Task: estimate the DD-r²SCANH with spin-orbit coupling result for BaSrNH (#160).
Answer: calculated band gap 2.96 eV

Task: estimate the DD-r²SCANH with spin-orbit coupling result for K2CuSb (#63).
Answer: calculated band gap 2.12 eV

Task: estimate the hybrid DFT (HSE06) result for TlAcSe2 (P63/mmc).
Answer: calculated band gap 2.62 eV

Q: What does DFT (r2SCAN) give for Zr2AlB2 (#187)?
A: The calculated band gap is 0.00 eV.

Q: What does DFT-PBE give for WNiSiP (P63mc)?
A: The calculated band gap is 0.00 eV.

Task: estimate the DFT (r2SCAN) result for In4SiO4 (#88).
Answer: calculated band gap 0.51 eV

Task: estimate the hybrid DFT (HSE06) result for tellurium dioxide (TeO2) (#43).
Answer: calculated band gap 4.50 eV
Experiment gives TeO2 (P41212) an optical gap of 3.69 eV (from a Tauc plot for an indirect gap, at room temperature, by diffuse reflectance, on a powder).

Q: What does r²SCAN+rVV10 give for Mo3Te4 (R-3)?
A: The calculated band gap is 0.00 eV.
In the lab, Mo3Te4 (R-3) shows a band gap of 0 eV (hR15, a metal, no gap).